How well do first-principles methods describe C6H4Br2O2Se (Pc)?

Volume
- experiment: 13.96 Å³/atom (120 K, diffraction)
- calculated, rVV10: 13.59 Å³/atom
- calculated, r²SCAN+D3(BJ)-ATM: 13.96 Å³/atom
- calculated, HSE06+D3: 14.59 Å³/atom
- calculated, HSE06+D3(BJ): 13.84 Å³/atom
- calculated, CHGNet 0.3.0+D3(BJ) (machine-learned potential): 13.53 Å³/atom
- calculated, r²SCAN+D3(BJ): 13.8 Å³/atom